Simulation summary

Crystal & Symmetry & Case & Method & Result & measured \\
\hline
ordered Sn$_{0.125}$Si$_{0.875}$C & P3m1 & - & PBE+D3 & harmonic average of the effective mass of holes over crystal directions 0.621 m₀ & - \\
B3 AlP & - & - & r2SCAN meta-GGA & computed E$_{gap}$ 1.92 eV & band gap = 2.5 eV (sphalerite, 298 K) \\
TaMoCN & Cm & - & r2SCAN meta-GGA & DOS at E$_F$ 0.119 states/eV per atom & - \\
ZrTiO4 & Cm & +1.6% uniaxial strain along [010] & HSE06 hybrid DFT & computed lowest direct bandgap 4.796 eV & unstrained ZrTiO4 (alloy, Pbcn): band gap = 3.65 eV (diffuse reflectance at room temperature) \\
Co-Pt-Ni compound Co$_3$PtNi$_3$ & R3m & -1% uniaxial strain along [0001] & DFT (PBEsol) & mean strain normal to the load axis 0.226 % & - \\
potassium bismuth niobium oxide (K$_2$BiNbO$_6$) & Fm$\bar{3}$m & on the lattice of K2TaNbO6 & DFT (PBE) & average nearest-neighbour interatomic distance 2.146 Å; ⟨d⟩ from the Bi site to its 6 NNs 2.070 Å & - \\
ordered AlP$_{0.75}$As$_{0.25}$ & Amm2 & - & GFN1-xTB (tight binding) & modulus of rigidity (Hill average) 35.76 GPa; VRH Young's modulus 91.63 GPa; Poisson's ratio ν$_H$ in the Hill approximation 0.281; hardness (Vickers, empirical estimate) 5.399 GPa; polycrystalline P-wave velocity 6.631 km/s; shear sound speed (polycrystalline) 3.658 km/s & - \\
tantalum vanadium nitride (TaVN$_2$) & P3m1 & at 4.5 GPa & DFT (PBEsol) & a-axis lattice constant 3.035 Å; c-axis lattice parameter 5.716 Å; ρ$_{calc}$ 9.463 g cm⁻³; average nearest-neighbour interatomic distance 1.884 Å; minimum first-shell distance around Ta 1.986 Å; longest Ta bond length in the first coordination shell 2.096 Å & - \\